DFT results

Q: What does PET-OMAD-S (machine-learned potential) give for alpha′-Ag3In (Pm-3m)?
A: The volume is 17.8 Å3/atom.
Experimentally, it has a volume of 17.79 Å³/atom (diffraction).

Q: What does OFR2 give for Nb₂Al (#139)?
A: The volume is 17.1 Å3/atom.

Q: What does hybrid DFT (HSE06) give for Ga2Al4P5As (P3m1) (-1.5% biaxial strain in the (0001) plane)?
A: The volume is 20.3 Å3/atom.

Q: What does r2SCAN+D3(BJ)-ATM give for C₈H₁₂O₄ (#2) (under 6 GPa)?
A: The volume is 6.6 Å3/atom.
Measurements on C8H12O4 (P-1) at ambient pressure find a volume of 8.54 Å³/atom (298 K, diffraction).